How well do first-principles methods describe Nb3Cl7 (Cmce)?

Density. Calculations give 3.68 g/cm³ with DFT-r2SCAN and 3.84 g/cm³ with r²SCAN+rVV10. Measurements give 3.78 g/cm³.

Volume. Calculations give 23.75 Å³/atom with DFT-r2SCAN and 22.78 Å³/atom with r²SCAN+rVV10. Measurements give 22.77 Å³/atom (diffraction).